Calculated properties

Mg3Zn2Se5 in No. 139 (under 20 GPa pressure) was studied in PBE, where its atomic volume equals 16.6 Å³ per atom.

InAl5N5P in No. 156 was studied in PET-OMAD-S (machine-learned potential), where its atomic volume equals 12.5 Å³ per atom.

Within WC, In3BN4 in P3m1 is found to have an atomic volume of 13.2 Å³ per atom.

AuIn2Sb2 in No. 41 was studied in PBEsol, where its atomic volume equals 24.7 Å³ per atom.

WMoS2Te2 in No. 8 was studied in rev-vdW-DF2, where its atomic volume equals 22.3 Å³ per atom.

TiVO4 in No. 113 was studied in PBEsol, where its atomic volume equals 10.0 Å³ per atom.

Pb2BiNbO6 in No. 123 was studied in MACE-MPA-0 (machine-learned potential), where its atomic volume equals 15.7 Å³ per atom.

Sn3SiGe5C9 in No. 157 (-1% (0001) biaxial strain) was studied in SevenNet-0 (machine-learned potential), where its atomic volume equals 13.3 Å³ per atom.

Within PBE, Zr6Co6CuZn16 in No. 225 is found to have an atomic volume of 15.0 Å³ per atom.

Al2AsSb in No. 160 (+0.8% (0001) biaxial strain) was studied in PBE+D3, where its atomic volume equals 26.6 Å³ per atom.

NiAu in No. 12 was studied in PBEsol, where its atomic volume equals 13.7 Å³ per atom.

ScAlN2 in No. 166 was studied in PET-OMat-S (machine-learned potential), where its atomic volume equals 10.0 Å³ per atom.

Within PBEsol, Hf2Ti3CN4 in No. 166 is found to have an atomic volume of 10.3 Å³ per atom.

ZrGe3O8 in No. 6 was studied in MACE-MPA-0 (machine-learned potential), where its atomic volume equals 14.9 Å³ per atom.

Within PET-OMat-S (machine-learned potential), CdZn2SSe2 in No. 8 (under uniaxial strain of -0.5% in the [100] direction) is found to have an atomic volume of 24.2 Å³ per atom.

Within r2SCAN+D4, Al3BN4 in No. 215 is found to have an atomic volume of 9.2 Å³ per atom.

Within PBE, Cd2AsCl in No. 156 is found to have an atomic volume of 30.8 Å³ per atom.

Within SevenNet-l3i5 (machine-learned potential), Cd3MgSn2O8 in No. 6 (+2% (100) biaxial strain) is found to have an atomic volume of 13.1 Å³ per atom.

Within PBEsol, Ag2Cu2Al in No. 107 (-1.6% (001) biaxial strain) is found to have an atomic volume of 14.1 Å³ per atom.

Ga2AlN3 in Immm (+1% uniaxial strain along [001]) was studied in LDA, where its atomic volume equals 8.9 Å³ per atom.

Within PBE+D3(BJ), VReS3Se in No. 156 is found to have an atomic volume of 17.3 Å³ per atom.

Zr4SiC in No. 74 was studied in PET-OMAD-S (machine-learned potential), where its atomic volume equals 19.6 Å³ per atom.

SrSnSe3 in No. 62 was studied in PBE, where its atomic volume equals 28.4 Å³ per atom.

half-Heusler LuAuSn (under 3 GPa pressure) was studied in PBEsol, where its atomic volume equals 22.9 Å³ per atom. In experiments on LuAuSn (F-43m) at ambient pressure, the volume is 23.58 Å³/atom (diffraction).

MoAg in P-6m2 was studied in LDA, where its atomic volume equals 15.5 Å³ per atom.

Within PET-OMAD-S (machine-learned potential), PbSnSSe in No. 25 (remark: doubtful) is found to have an atomic volume of 26.1 Å³ per atom.

CrNbF6 in No. 139 (+1.5% (001) biaxial strain) was studied in MACE-MPA-0+D3(BJ) (machine-learned potential), where its atomic volume equals 18.3 Å³ per atom. In the lab, unstrained CrNbF6 (I4/mmm) shows a volume of 16.22 Å³/atom (293 K, diffraction).

Within MACE-MPA-0 (machine-learned potential), InAlO3 in No. 12 is found to have an atomic volume of 11.2 Å³ per atom.

Within SevenNet-0 (machine-learned potential), MgCo6Ge6 in No. 191 (+0.5% (10-10) biaxial strain) is found to have an atomic volume of 13.2 Å³ per atom. Measurements on unstrained MgCo6Ge6 (P6/mmm) find a volume of 13.27 Å³/atom (diffraction).

Within PBE, Pb6HgZnS8 in No. 10 is found to have an atomic volume of 26.8 Å³ per atom.

ZnCd3O4 in P-43m was studied in LDA, where its atomic volume equals 14.5 Å³ per atom.

WMo2VS8 in No. 44 (-1.2% (010) biaxial strain) was studied in GFN1-xTB (tight binding) (remark: doubtful: it relaxed to a cell whose proportions differ from the given one's by over 8%), where its atomic volume equals 16.6 Å³ per atom.